Relaxed structures from a DFT study of Rh on B's site in BN (F-43m)

They can include metastable forms and reference structures, such as a clean host or a free molecule. Learned potentials proposed many of the starting structures, and made any amorphous part.

A periodic cell (B63N64Rh, charge +1, atomic moments summing to 0.8 μB), relaxed in r2SCAN with forces of up to 0.16 eV/Å left:
128
Lattice="-7.2194 0 7.2194 0 7.2194 7.2194 -7.2194 7.2194 0" pbc="T T T"
B -3.61 3.609 0.005
B -1.843 0.002 1.84
B -3.618 1.808 1.815
B -5.41 3.599 1.815
B -1.809 3.619 1.815
B -3.601 5.41 1.815
B -5.376 7.215 1.84
N -2.708 2.707 2.711
N -4.511 4.511 2.711
N -6.319 6.317 2.706
N -8.12 8.12 2.706
B -3.604 0.003 3.607
B -5.413 1.806 3.616
B -7.216 3.614 3.607
B -3.609 3.609 3.614
B -0.003 3.604 3.607
B -9.025 5.412 3.617
B -5.412 5.412 3.616
B -1.806 5.413 3.616
B -7.219 7.219 3.615
B -3.615 7.216 3.607
B -9.027 9.026 3.616
B -5.414 9.025 3.617
N -4.513 2.706 4.516
N -6.317 4.513 4.512
N -2.707 4.512 4.516
N -8.122 6.316 4.511
N -4.513 6.316 4.512
N -9.925 8.121 4.512
N -6.317 8.121 4.511
N -8.122 9.924 4.512
B -7.242 1.867 5.374
B -9.034 3.626 5.413
B -5.413 3.616 5.413
B -10.813 5.404 5.413
B -7.219 5.417 5.417
B -3.615 5.413 5.413
B -9.022 7.219 5.417
B -5.417 7.218 5.417
B -10.823 9.025 5.413
B -7.219 9.021 5.417
B -3.626 9.034 5.413
B -9.026 10.822 5.413
B -5.405 10.812 5.413
B -7.196 12.571 5.374
N -6.324 2.713 6.319
N -8.124 4.515 6.316
N -4.513 4.513 6.316
N -9.924 6.314 6.316
N -6.318 6.318 6.317
N -2.711 6.324 6.32
N -11.727 8.114 6.32
N -8.121 8.12 6.317
N -4.515 8.123 6.316
N -9.925 9.924 6.316
N -6.315 9.922 6.316
N -8.115 11.725 6.319
B -5.374 1.846 7.219
B -9.089 1.871 7.218
B -7.224 3.62 7.224
B -3.61 3.609 7.212
B -9.023 5.416 7.225
B -5.417 5.417 7.22
B -10.819 7.214 7.224
B -7.219 7.219 7.223
B -3.619 7.223 7.224
B -9.021 9.02 7.221
B -5.416 9.022 7.225
B -7.215 10.817 7.224
B -9.065 12.591 7.22
B -5.35 12.567 7.219
N -8.127 2.719 8.123
N -9.925 4.514 8.127
N -6.318 4.515 8.123
N -11.721 6.311 8.123
N -8.121 6.317 8.124
N -4.515 6.318 8.123
N -9.924 8.12 8.123
N -6.317 8.12 8.124
N -2.717 8.126 8.123
N -11.711 9.946 8.125
N -8.12 9.923 8.123
N -4.513 9.924 8.127
N -9.947 11.71 8.125
N -6.312 11.719 8.123
N -13.4 8.26 8.258
N -8.258 13.396 8.259
B -5.414 3.62 9.026
B -7.221 5.417 9.028
B -3.621 5.413 9.026
B -9.022 7.217 9.028
B -5.417 7.221 9.028
B -10.818 9.025 9.026
B -7.217 9.021 9.028
B -9.025 10.817 9.027
B -7.222 1.845 9.06
B -7.217 12.592 9.06
N -8.122 4.516 9.933
N -9.923 6.316 9.933
N -6.317 6.317 9.93
N -11.715 8.124 9.94
N -8.121 8.121 9.93
N -4.516 8.122 9.933
N -13.535 9.944 9.94
N -9.927 9.927 9.922
N -6.316 9.922 9.933
N -11.731 11.73 9.922
N -8.123 11.713 9.941
N -9.943 13.533 9.941
B -5.409 5.408 10.816
B -7.219 7.219 10.833
B -9.03 9.03 10.816
B -10.829 10.828 10.826
N -8.114 6.324 11.747
N -9.958 8.131 11.702
N -6.324 8.114 11.747
N -11.733 9.925 11.725
N -8.131 9.959 11.701
N -13.527 11.698 11.701
N -9.925 11.732 11.725
N -11.7 13.526 11.702
B -9.084 7.242 12.594
B -12.574 14.415 12.595
N -8.331 8.335 13.386
N -13.327 13.322 13.386
N -9.964 9.964 13.535
N -11.694 11.693 13.535
Rh -7.219 7.219 14.348

A periodic cell (B139N140Rh, atomic moments summing to 1.7 μB), relaxed in r2SCAN:
280
Lattice="0 -10.829 -7.2194 10.829 7.2194 0 7.2194 0 10.829" pbc="T T T"
Rh 10.827 -3.609 -7.218
N 2.76 -8.072 -6.314
N 1.107 -9.725 -6.164
N 9.724 -4.716 -6.164
B 3.631 -9.013 -5.405
B 1.821 -7.198 -5.409
B 5.416 -7.221 -5.411
B 7.2 -5.429 -5.406
B 8.974 -3.637 -5.383
B 10.858 -1.753 -5.384
N 2.747 -9.919 -4.474
N 0.911 -8.081 -4.477
N 4.521 -8.119 -4.503
N 2.717 -6.307 -4.509
N 6.311 -6.324 -4.503
N 4.518 -4.511 -4.513
N 8.084 -4.522 -4.477
N 6.317 -2.707 -4.512
N 9.932 -2.712 -4.523
B 1.814 -9.012 -3.594
B 3.614 -7.216 -3.606
B 7.217 -7.226 -3.602
B 1.81 -5.413 -3.61
B 5.413 -5.415 -3.606
B 9.013 -5.426 -3.592
B 3.618 -3.613 -3.614
B 7.206 -3.611 -3.596
B 10.827 -3.61 -3.616
B 9.025 -1.804 -3.615
B 10.831 0.018 -3.596
N 2.711 -8.114 -2.7
N 6.318 -8.125 -2.7
N 4.514 -6.317 -2.706
N 8.117 -6.324 -2.696
N 2.717 -4.519 -2.712
N 6.311 -4.512 -2.7
N 9.924 -4.514 -2.708
N 4.524 -2.713 -2.713
N 8.122 -2.706 -2.708
N 11.729 -2.704 -2.712
N 6.32 -0.904 -2.71
N 9.925 -0.9 -2.709
N 8.121 0.901 -2.71
N 11.732 0.914 -2.699
B 3.608 -9.021 -1.804
B 5.415 -7.217 -1.805
B 3.615 -5.418 -1.804
B 7.218 -5.412 -1.803
B 10.827 -5.415 -1.805
B 1.82 -3.629 -1.812
B 5.419 -3.614 -1.802
B 9.024 -3.608 -1.806
B 12.628 -3.608 -1.811
B 3.632 -1.82 -1.812
B 7.222 -1.804 -1.806
B 10.826 -1.802 -1.808
B 5.419 -0.002 -1.808
B 9.022 0 -1.806
B 12.633 0.006 -1.801
B 7.219 1.801 -1.807
B 10.828 1.808 -1.802
N 1.103 -1.105 -1.052
N 4.506 -8.114 -0.907
N 8.122 -8.125 -0.897
N 2.706 -6.313 -0.902
N 6.319 -6.31 -0.909
N 9.926 -6.318 -0.901
N 4.524 -4.523 -0.901
N 8.123 -4.51 -0.903
N 11.728 -4.511 -0.905
N 2.757 -2.757 -0.905
N 6.32 -2.708 -0.902
N 9.926 -2.705 -0.905
N 13.524 -2.704 -0.913
N 4.519 -0.907 -0.904
N 8.121 -0.902 -0.902
N 11.727 -0.898 -0.905
N 6.316 0.899 -0.904
N 9.923 0.903 -0.903
N 8.116 2.7 -0.904
N 11.733 2.706 -0.902
N 9.925 4.499 -0.901
B 5.404 -9.013 -0.014
B 3.604 -7.212 -0.002
B 7.218 -7.204 -0.012
B 5.42 -5.414 -0.002
B 9.026 -5.412 0
B 12.63 -5.414 -0.002
B 3.631 -3.63 0.001
B 7.222 -3.609 0
B 10.827 -3.608 -0.003
B 14.42 -3.606 -0.017
B 1.864 -1.865 -0.013
B 5.419 -1.808 0.001
B 9.024 -1.804 -0.001
B 12.625 -1.8 -0.006
B 3.618 -0.003 0.001
B 7.219 -0.002 0
B 10.824 0.002 -0.001
B 5.411 1.798 0
B 9.019 1.801 0
B 12.632 1.806 0.002
B 7.196 3.585 0.001
B 10.826 3.602 0.002
B 8.963 5.354 0.015
N 6.308 -8.082 0.868
N 4.505 -6.305 0.899
N 8.124 -6.311 0.899
N 11.73 -6.317 0.9
N 2.707 -4.513 0.905
N 6.32 -4.51 0.903
N 9.928 -4.509 0.9
N 13.53 -4.511 0.897
N 4.519 -2.711 0.906
N 8.123 -2.707 0.902
N 11.728 -2.704 0.899
N 15.299 -2.697 0.865
N 2.72 -0.904 0.903
N 6.318 -0.904 0.904
N 9.925 -0.902 0.902
N 13.522 -0.892 0.895
N 4.514 0.9 0.906
N 8.118 0.899 0.904
N 11.725 0.906 0.902
N 6.304 2.691 0.905
N 9.919 2.702 0.906
N 8.07 4.46 0.907
N 11.729 4.5 0.903
B 7.191 -8.973 1.773
B 5.4 -7.196 1.797
B 9.027 -7.213 1.803
B 7.221 -5.411 1.803
B 10.83 -5.411 1.801
B 5.418 -3.609 1.807
B 9.025 -3.608 1.804
B 12.631 -3.607 1.8
B 16.192 -3.581 1.771
B 3.616 -1.807 1.809
B 7.221 -1.806 1.806
B 10.827 -1.803 1.804
B 14.416 -1.788 1.794
B 1.856 0.027 1.839
B 5.416 -0.004 1.809
B 9.023 -0.002 1.806
B 12.624 0.008 1.803
B 7.213 1.795 1.809
B 10.823 1.803 1.808
B 14.432 1.812 1.806
B 9.007 3.586 1.816
B 12.631 3.606 1.809
B 10.799 5.364 1.839
N 6.113 -9.723 2.551
N 8.123 -8.109 2.708
N 6.314 -6.309 2.704
N 9.933 -6.31 2.704
N 4.51 -4.509 2.708
N 8.124 -4.51 2.707
N 11.734 -4.509 2.703
N 15.328 -4.511 2.707
N 6.32 -2.708 2.71
N 9.927 -2.706 2.706
N 13.531 -2.701 2.702
N 4.517 -0.905 2.714
N 8.122 -0.904 2.709
N 11.728 -0.899 2.706
N 15.29 -0.849 2.702
N 6.316 0.897 2.713
N 9.923 0.9 2.71
N 13.519 0.918 2.708
N 8.114 2.693 2.717
N 11.724 2.707 2.712
N 9.915 4.472 2.745
N 13.535 4.513 2.708
N 11.725 6.322 2.699
B 9.085 -8.965 3.625
B 7.22 -7.211 3.607
B 10.854 -7.197 3.61
B 5.412 -5.409 3.61
B 9.029 -5.412 3.606
B 12.639 -5.41 3.607
B 7.221 -3.61 3.61
B 10.832 -3.609 3.605
B 14.432 -3.607 3.607
B 5.418 -1.807 3.613
B 9.025 -1.806 3.61
B 12.632 -1.801 3.606
B 16.184 -1.743 3.592
B 3.627 0.002 3.628
B 7.22 -0.005 3.615
B 10.827 0 3.611
B 14.415 0.026 3.606
B 5.42 1.803 3.618
B 9.021 1.796 3.618
B 12.625 1.811 3.612
B 10.822 3.593 3.629
B 14.437 3.611 3.611
B 12.632 5.415 3.608
N 8.127 -6.313 4.51
N 11.747 -6.304 4.512
N 6.317 -4.511 4.511
N 9.932 -4.511 4.508
N 13.537 -4.511 4.513
N 4.512 -2.707 4.513
N 8.124 -2.709 4.512
N 11.734 -2.707 4.508
N 15.33 -2.706 4.509
N 6.319 -0.905 4.518
N 9.928 -0.904 4.513
N 13.533 -0.897 4.509
N 17.146 -0.889 4.509
N 4.522 0.903 4.525
N 8.121 0.896 4.519
N 11.729 0.903 4.514
N 15.337 0.911 4.513
N 9.924 2.695 4.525
N 13.533 2.711 4.514
N 11.73 4.511 4.514
N 13.536 6.317 4.513
B 7.221 -5.416 5.41
B 10.838 -5.408 5.413
B 5.414 -3.608 5.414
B 9.029 -3.614 5.408
B 12.636 -3.608 5.413
B 7.221 -1.808 5.417
B 10.835 -1.807 5.409
B 14.435 -1.802 5.413
B 5.419 -0.001 5.423
B 9.026 -0.004 5.418
B 12.637 0.001 5.41
B 16.243 0.008 5.414
B 7.221 1.801 5.421
B 10.828 1.799 5.422
B 14.438 1.81 5.415
B 9.024 3.603 5.422
B 12.633 3.611 5.416
B 14.438 5.413 5.415
N 8.125 -4.521 6.307
N 6.318 -2.709 6.317
N 9.935 -2.714 6.307
N 8.125 -0.907 6.32
N 11.742 -0.904 6.307
N 15.342 -0.901 6.313
N 6.318 0.902 6.324
N 9.928 0.897 6.322
N 13.538 0.904 6.315
N 17.145 0.907 6.318
N 11.732 2.706 6.318
N 15.341 2.71 6.318
N 13.536 4.513 6.317
N 15.339 6.316 6.318
B 7.223 -3.627 7.204
B 9.037 -1.818 7.203
B 12.64 -1.806 7.214
B 7.221 -0.002 7.227
B 10.848 -0.006 7.205
B 14.44 0 7.217
B 9.025 1.801 7.226
B 12.637 1.805 7.218
B 16.242 1.805 7.218
B 10.829 3.609 7.22
B 14.439 3.611 7.219
B 16.244 5.415 7.223
N 8.132 -2.747 8.086
N 6.322 -0.898 8.132
N 9.967 -0.914 8.087
N 8.117 0.895 8.134
N 11.738 0.902 8.118
N 9.928 2.706 8.123
N 13.538 2.707 8.12
N 17.144 2.704 8.118
N 15.341 4.512 8.123
B 7.247 -1.857 8.993
B 9.076 -0.03 8.993
B 10.837 1.804 9.022
B 12.634 3.609 9.02
B 16.241 3.603 9.023
B 14.432 5.415 9.021
N 9.94 0.901 9.928
N 11.737 2.709 9.924
N 13.532 4.509 9.923

A periodic cell (B139N140Rh, charge +2), relaxed in r2SCAN:
280
Lattice="0 -10.829 -7.2194 10.829 7.2194 0 7.2194 0 10.829" pbc="T T T"
N 2.738 -8.093 -6.31
N 1.06 -9.769 -6.158
N 9.769 -4.668 -6.16
B 3.632 -9.017 -5.404
B 1.814 -7.197 -5.406
B 5.415 -7.22 -5.413
B 7.198 -5.423 -5.405
B 8.962 -3.603 -5.352
B 10.824 -1.741 -5.351
N 2.737 -9.92 -4.481
N 0.909 -8.091 -4.482
N 4.519 -8.12 -4.506
N 2.712 -6.311 -4.509
N 6.312 -6.32 -4.506
N 4.515 -4.51 -4.512
N 8.093 -4.518 -4.482
N 6.316 -2.705 -4.511
N 9.927 -2.707 -4.508
B 1.812 -9.015 -3.586
B 3.612 -7.217 -3.606
B 7.219 -7.223 -3.604
B 1.806 -5.414 -3.609
B 5.411 -5.413 -3.606
B 9.016 -5.423 -3.585
B 3.614 -3.611 -3.613
B 7.201 -3.603 -3.59
B 10.827 -3.609 -3.594
B 9.014 -1.794 -3.595
B 10.823 0.02 -3.589
N 2.709 -8.117 -2.7
N 6.319 -8.123 -2.703
N 4.512 -6.317 -2.706
N 8.12 -6.32 -2.699
N 2.712 -4.517 -2.709
N 6.312 -4.51 -2.701
N 9.925 -4.513 -2.705
N 4.52 -2.71 -2.709
N 8.12 -2.705 -2.703
N 11.73 -2.705 -2.707
N 6.317 -0.902 -2.706
N 9.924 -0.898 -2.703
N 8.12 0.902 -2.707
N 11.731 0.911 -2.699
B 3.61 -9.023 -1.803
B 5.416 -7.216 -1.807
B 3.613 -5.418 -1.803
B 7.219 -5.41 -1.801
B 10.83 -5.416 -1.799
B 1.814 -3.632 -1.812
B 5.417 -3.611 -1.799
B 9.023 -3.606 -1.798
B 12.63 -3.612 -1.803
B 3.633 -1.814 -1.813
B 7.219 -1.801 -1.799
B 10.825 -1.802 -1.798
B 5.42 0.001 -1.805
B 9.019 0.002 -1.799
B 12.632 0.004 -1.798
B 7.217 1.801 -1.806
B 10.825 1.805 -1.8
N 1.059 -1.06 -1.059
N 4.509 -8.117 -0.906
N 8.124 -8.122 -0.902
N 2.706 -6.314 -0.9
N 6.319 -6.312 -0.906
N 9.928 -6.316 -0.902
N 4.518 -4.517 -0.9
N 8.123 -4.51 -0.901
N 11.731 -4.512 -0.902
N 2.737 -2.736 -0.908
N 6.317 -2.706 -0.9
N 9.926 -2.706 -0.901
N 13.528 -2.707 -0.909
N 4.514 -0.904 -0.903
N 8.12 -0.901 -0.899
N 11.728 -0.9 -0.902
N 6.316 0.901 -0.902
N 9.924 0.904 -0.901
N 8.118 2.704 -0.903
N 11.732 2.709 -0.9
N 9.926 4.509 -0.901
B 5.406 -9.015 -0.021
B 3.606 -7.215 0
B 7.226 -7.201 -0.016
B 5.42 -5.412 0
B 9.028 -5.409 0
B 12.631 -5.417 -0.002
B 3.629 -3.627 0.007
B 7.221 -3.608 0.003
B 10.828 -3.608 0.001
B 14.418 -3.614 -0.019
B 1.867 -1.868 0.006
B 5.421 -1.807 0.004
B 9.023 -1.804 0.004
B 12.626 -1.803 -0.002
Rh 0.001 -0.001 0.001
B 3.625 -0.002 0.001
B 7.22 -0.001 0.003
B 10.825 0 0.003
B 5.415 1.801 -0.002
B 9.02 1.799 0.001
B 12.633 1.802 0.005
B 7.199 3.589 -0.004
B 10.827 3.595 0.003
B 8.961 5.353 -0.004
N 6.311 -8.093 0.875
N 4.509 -6.31 0.901
N 8.125 -6.314 0.901
N 11.732 -6.317 0.901
N 2.707 -4.513 0.906
N 6.319 -4.512 0.905
N 9.928 -4.51 0.902
N 13.533 -4.513 0.899
N 4.515 -2.71 0.906
N 8.122 -2.707 0.904
N 11.731 -2.706 0.902
N 15.312 -2.701 0.874
N 2.71 -0.902 0.903
N 6.317 -0.903 0.905
N 9.926 -0.901 0.903
N 13.528 -0.897 0.899
N 4.512 0.901 0.906
N 8.121 0.902 0.904
N 11.728 0.904 0.904
N 6.309 2.699 0.904
N 9.923 2.706 0.906
N 8.092 4.482 0.91
N 11.73 4.51 0.903
B 7.225 -8.963 1.744
B 16.182 -3.615 1.743
B 5.406 -7.196 1.797
B 9.035 -7.206 1.796
B 7.223 -5.408 1.804
B 10.831 -5.41 1.801
B 5.42 -3.611 1.809
B 9.025 -3.607 1.805
B 12.628 -3.609 1.802
B 3.623 -1.815 1.816
B 7.222 -1.806 1.807
B 10.827 -1.804 1.805
B 14.415 -1.794 1.795
B 5.42 -0.005 1.809
B 9.024 -0.003 1.807
B 12.627 0.004 1.806
B 7.217 1.797 1.807
B 10.828 1.8 1.809
B 14.437 1.808 1.809
B 9.014 3.586 1.816
B 12.641 3.598 1.817
B 1.867 -0.005 1.869
B 10.832 5.353 1.869
N 6.161 -9.772 2.552
N 8.122 -8.119 2.708
N 6.316 -6.315 2.707
N 9.931 -6.314 2.705
N 4.513 -4.512 2.709
N 8.123 -4.512 2.708
N 11.733 -4.511 2.705
N 15.338 -4.511 2.707
N 6.319 -2.709 2.71
N 9.928 -2.707 2.708
N 13.535 -2.705 2.705
N 4.515 -0.905 2.712
N 8.122 -0.903 2.709
N 11.731 -0.901 2.707
N 15.312 -0.873 2.701
N 6.316 0.899 2.71
N 9.926 0.902 2.709
N 13.529 0.91 2.708
N 8.118 2.699 2.713
N 11.73 2.707 2.711
N 9.919 4.483 2.738
N 13.537 4.511 2.711
N 11.73 6.318 2.711
B 9.087 -8.962 3.605
B 7.22 -7.204 3.609
B 10.849 -7.199 3.605
B 5.413 -5.409 3.612
B 9.027 -5.409 3.606
B 12.634 -5.411 3.607
B 7.221 -3.609 3.61
B 10.829 -3.608 3.606
B 14.424 -3.608 3.609
B 5.419 -1.81 3.612
B 9.025 -1.805 3.608
B 12.629 -1.801 3.609
B 16.181 -1.742 3.614
B 3.63 -0.006 3.631
B 7.221 -0.004 3.611
B 10.829 0 3.61
B 14.419 0.021 3.614
B 5.421 1.802 3.615
B 9.025 1.797 3.614
B 12.631 1.806 3.614
B 10.832 3.59 3.631
B 14.442 3.606 3.615
B 12.642 5.405 3.624
N 8.124 -6.318 4.512
N 11.74 -6.309 4.512
N 6.317 -4.513 4.512
N 9.929 -4.513 4.51
N 13.538 -4.511 4.513
N 4.512 -2.709 4.513
N 8.123 -2.709 4.512
N 11.733 -2.707 4.51
N 15.338 -2.707 4.511
N 6.318 -0.905 4.515
N 9.928 -0.903 4.512
N 13.536 -0.899 4.511
N 17.146 -0.899 4.511
N 4.52 0.902 4.522
N 8.122 0.899 4.515
N 11.732 0.903 4.513
N 15.338 0.906 4.514
N 9.927 2.699 4.521
N 13.535 2.708 4.514
N 11.733 4.51 4.517
N 13.538 6.314 4.515
B 7.217 -5.414 5.411
B 10.833 -5.408 5.413
B 5.412 -3.613 5.412
B 9.026 -3.612 5.407
B 12.631 -3.606 5.414
B 7.22 -1.809 5.41
B 10.833 -1.804 5.408
B 14.427 -1.794 5.423
B 5.419 -0.004 5.416
B 9.028 -0.002 5.411
B 12.636 0.004 5.412
B 16.234 0.014 5.423
B 7.223 1.804 5.412
B 10.833 1.802 5.417
B 14.436 1.809 5.417
B 9.028 3.608 5.419
B 12.636 3.607 5.419
B 14.439 5.408 5.415
N 8.123 -4.52 6.309
N 6.316 -2.712 6.314
N 9.932 -2.712 6.31
N 8.124 -0.906 6.317
N 11.739 -0.902 6.31
N 15.339 -0.9 6.319
N 6.318 0.903 6.32
N 9.93 0.901 6.317
N 13.537 0.904 6.317
N 17.143 0.905 6.319
N 11.733 2.707 6.318
N 15.34 2.708 6.318
N 13.536 4.511 6.318
N 15.339 6.314 6.316
B 7.215 -3.63 7.2
B 9.035 -1.816 7.196
B 12.637 -1.801 7.218
B 7.222 -0.002 7.206
B 10.85 0.003 7.202
B 14.435 0.004 7.223
B 9.036 1.812 7.208
B 12.638 1.807 7.218
B 16.237 1.805 7.22
B 10.834 3.613 7.216
B 14.435 3.606 7.217
B 16.235 5.404 7.207
N 8.128 -2.738 8.093
N 6.318 -0.903 8.119
N 9.957 -0.91 8.093
N 8.122 0.9 8.12
N 11.735 0.904 8.12
N 9.929 2.708 8.121
N 13.537 2.707 8.121
N 17.143 2.705 8.121
N 15.339 4.51 8.121
B 7.215 -1.868 8.962
B 9.087 0.003 8.963
B 10.843 1.813 9.015
B 12.634 3.61 9.019
B 16.233 3.596 9.016
B 14.426 5.406 9.014
N 9.93 0.901 9.928
N 11.734 2.709 9.925
N 13.534 4.51 9.925

A periodic cell (B139N140Rh, charge -2, atomic moments summing to 1.6 μB), relaxed in r2SCAN with forces of up to 0.10 eV/Å left:
280
Lattice="0 -10.829 -7.2194 10.829 7.2194 0 7.2194 0 10.829" pbc="T T T"
N 2.756 -8.078 -6.311
N 1.094 -9.737 -6.126
N 9.737 -4.703 -6.128
B 3.621 -9.018 -5.401
B 1.816 -7.21 -5.407
B 5.416 -7.222 -5.409
B 7.211 -5.424 -5.404
B 9.006 -3.639 -5.402
B 10.859 -1.785 -5.402
N 2.752 -9.921 -4.464
N 0.908 -8.074 -4.468
N 4.522 -8.119 -4.502
N 2.719 -6.309 -4.511
N 6.311 -6.324 -4.503
N 4.521 -4.513 -4.516
N 8.078 -4.519 -4.468
N 6.318 -2.707 -4.515
N 9.928 -2.708 -4.507
B 1.813 -9.012 -3.602
B 3.614 -7.217 -3.608
B 7.217 -7.225 -3.602
B 1.813 -5.415 -3.613
B 5.416 -5.416 -3.608
B 9.013 -5.426 -3.598
B 3.621 -3.615 -3.617
B 7.208 -3.615 -3.599
B 10.826 -3.609 -3.619
B 9.03 -1.809 -3.618
B 10.835 0.018 -3.598
N 2.71 -8.111 -2.7
N 6.318 -8.125 -2.701
N 4.515 -6.317 -2.709
N 8.116 -6.326 -2.695
N 2.721 -4.523 -2.717
N 6.31 -4.512 -2.7
N 9.921 -4.515 -2.703
N 4.53 -2.717 -2.718
N 8.12 -2.706 -2.704
N 11.728 -2.701 -2.709
N 6.321 -0.905 -2.711
N 9.924 -0.896 -2.705
N 8.121 0.901 -2.709
N 11.732 0.918 -2.698
B 3.607 -9.017 -1.807
B 5.414 -7.216 -1.808
B 3.616 -5.417 -1.808
B 7.217 -5.413 -1.807
B 10.825 -5.416 -1.806
B 1.825 -3.623 -1.815
B 5.418 -3.616 -1.805
B 9.023 -3.61 -1.809
B 12.625 -3.606 -1.815
B 3.629 -1.826 -1.815
B 7.222 -1.806 -1.808
B 10.826 -1.801 -1.811
B 5.416 -0.005 -1.807
B 9.023 0.001 -1.807
B 12.633 0.011 -1.804
B 7.221 1.803 -1.805
B 10.831 1.815 -1.802
N 1.148 -1.151 -1.106
N 4.503 -8.109 -0.913
N 8.122 -8.125 -0.9
N 2.705 -6.309 -0.904
N 6.32 -6.307 -0.916
N 9.925 -6.321 -0.899
N 4.53 -4.528 -0.903
N 8.122 -4.511 -0.902
N 11.727 -4.511 -0.904
N 2.775 -2.772 -0.908
N 6.321 -2.709 -0.902
N 9.925 -2.705 -0.904
N 13.518 -2.702 -0.92
N 4.521 -0.911 -0.906
N 8.12 -0.902 -0.901
N 11.725 -0.895 -0.907
N 6.317 0.899 -0.903
N 9.923 0.905 -0.902
N 8.117 2.702 -0.902
N 11.735 2.709 -0.904
N 9.93 4.501 -0.9
B 5.401 -9.009 -0.014
B 3.603 -7.209 -0.005
B 7.214 -7.204 -0.017
B 5.419 -5.416 -0.005
B 9.024 -5.416 0.001
B 12.631 -5.413 0
B 3.633 -3.631 -0.006
B 7.221 -3.611 -0.001
B 10.828 -3.608 -0.004
B 14.417 -3.6 -0.021
B 1.836 -1.837 -0.024
B 5.415 -1.808 0
B 9.024 -1.804 -0.002
B 12.625 -1.797 -0.01
B 3.607 -0.008 0.003
B 7.217 -0.001 0.001
B 10.824 0.006 -0.003
B 5.408 1.797 0.004
B 9.021 1.807 0.002
B 12.631 1.813 -0.001
B 7.203 3.593 0.007
B 10.83 3.616 0.003
B 8.999 5.39 0.037
N 6.306 -8.066 0.847
N 15.283 -2.694 0.845
N 4.502 -6.301 0.894
N 8.123 -6.312 0.899
N 11.729 -6.319 0.901
N 2.707 -4.512 0.902
N 6.32 -4.511 0.902
N 9.927 -4.51 0.9
N 13.529 -4.51 0.896
N 4.522 -2.713 0.905
N 8.123 -2.707 0.902
N 11.728 -2.703 0.897
N 2.724 -0.906 0.904
N 6.319 -0.905 0.904
N 9.924 -0.901 0.902
N 13.517 -0.888 0.89
N 4.514 0.899 0.908
N 8.118 0.9 0.905
N 11.722 0.909 0.9
N 6.305 2.692 0.906
N 9.918 2.704 0.907
N 8.075 4.465 0.91
N 11.73 4.497 0.903
B 7.172 -8.989 1.781
B 5.395 -7.201 1.793
B 9.018 -7.225 1.81
B 7.219 -5.417 1.803
B 10.83 -5.415 1.804
B 5.415 -3.609 1.805
B 9.025 -3.611 1.804
B 12.635 -3.606 1.8
B 16.206 -3.561 1.778
B 3.609 -1.801 1.801
B 7.219 -1.806 1.806
B 10.829 -1.802 1.802
B 14.421 -1.782 1.79
B 1.822 0.028 1.82
B 5.412 -0.003 1.809
B 9.022 0 1.806
B 12.623 0.012 1.799
B 7.213 1.798 1.811
B 10.822 1.81 1.806
B 14.428 1.815 1.802
B 9.012 3.598 1.819
B 12.623 3.614 1.8
B 10.798 5.397 1.819
N 6.066 -9.675 2.495
N 8.117 -8.112 2.708
N 6.312 -6.31 2.701
N 9.933 -6.314 2.704
N 4.508 -4.508 2.706
N 8.124 -4.512 2.705
N 11.734 -4.51 2.703
N 15.33 -4.505 2.707
N 6.321 -2.709 2.709
N 9.928 -2.707 2.704
N 13.531 -2.699 2.698
N 4.519 -0.905 2.715
N 8.123 -0.905 2.709
N 11.727 -0.898 2.703
N 15.273 -0.832 2.698
N 6.316 0.896 2.714
N 9.922 0.9 2.71
N 13.512 0.925 2.705
N 8.113 2.692 2.718
N 11.721 2.708 2.713
N 13.533 4.514 2.707
N 11.727 6.32 2.716
N 9.917 4.466 2.755
B 9.05 -9.001 3.647
B 7.216 -7.223 3.608
B 10.847 -7.207 3.615
B 5.412 -5.413 3.606
B 9.028 -5.419 3.607
B 12.644 -5.41 3.61
B 7.221 -3.612 3.609
B 10.835 -3.611 3.605
B 14.445 -3.603 3.607
B 5.415 -1.806 3.612
B 9.026 -1.808 3.61
B 12.638 -1.801 3.602
B 16.21 -1.769 3.58
B 3.624 0.006 3.627
B 7.219 -0.004 3.615
B 10.828 0 3.61
B 14.414 0.029 3.599
B 5.418 1.804 3.619
B 9.02 1.797 3.619
B 12.621 1.816 3.607
B 10.817 3.597 3.627
B 14.433 3.614 3.607
B 12.625 5.422 3.606
N 8.127 -6.316 4.508
N 11.748 -6.307 4.512
N 6.317 -4.512 4.509
N 9.934 -4.515 4.505
N 13.538 -4.512 4.513
N 4.511 -2.708 4.511
N 8.126 -2.712 4.509
N 11.737 -2.709 4.503
N 15.326 -2.704 4.507
N 6.32 -0.906 4.515
N 9.93 -0.906 4.509
N 13.532 -0.895 4.505
N 17.144 -0.884 4.509
N 4.524 0.903 4.527
N 8.121 0.895 4.517
N 11.729 0.903 4.512
N 15.335 0.915 4.511
N 9.924 2.691 4.528
N 13.532 2.712 4.514
N 11.729 4.51 4.519
N 13.537 6.317 4.516
B 7.223 -5.422 5.406
B 10.84 -5.413 5.412
B 5.415 -3.608 5.413
B 9.032 -3.619 5.406
B 12.643 -3.61 5.41
B 7.223 -1.809 5.417
B 10.839 -1.81 5.405
B 14.443 -1.808 5.403
B 5.419 0.001 5.424
B 9.026 -0.007 5.42
B 12.64 -0.002 5.406
B 16.249 0.002 5.406
B 7.219 1.801 5.423
B 10.825 1.796 5.423
B 14.439 1.81 5.413
B 9.021 3.6 5.423
B 12.632 3.612 5.417
B 14.438 5.416 5.415
N 8.127 -4.528 6.299
N 6.318 -2.712 6.311
N 9.94 -2.719 6.299
N 8.128 -0.911 6.314
N 11.748 -0.906 6.299
N 15.343 -0.901 6.312
N 6.317 0.904 6.319
N 9.931 0.894 6.318
N 13.538 0.904 6.314
N 17.145 0.909 6.318
N 11.731 2.704 6.32
N 15.341 2.712 6.318
N 13.536 4.513 6.32
N 15.337 6.317 6.314
B 7.229 -3.629 7.199
B 9.041 -1.822 7.204
B 12.643 -1.809 7.21
B 7.221 -0.003 7.23
B 10.851 -0.013 7.202
B 14.443 -0.003 7.213
B 9.018 1.792 7.23
B 12.636 1.803 7.221
B 16.245 1.807 7.218
B 10.825 3.603 7.224
B 14.442 3.614 7.223
B 16.251 5.422 7.225
N 8.134 -2.763 8.066
N 6.322 -0.899 8.117
N 9.984 -0.918 8.068
N 8.118 0.894 8.12
N 11.74 0.899 8.118
N 9.925 2.702 8.126
N 13.539 2.708 8.122
N 17.146 2.705 8.117
N 15.344 4.516 8.124
B 7.267 -1.842 9
B 9.062 -0.052 9.002
B 10.827 1.794 9.031
B 12.635 3.609 9.025
B 16.251 3.614 9.03
B 14.442 5.423 9.029
N 9.939 0.893 9.93
N 11.737 2.707 9.926
N 13.534 4.509 9.925
Rh 7.215 0.003 10.747
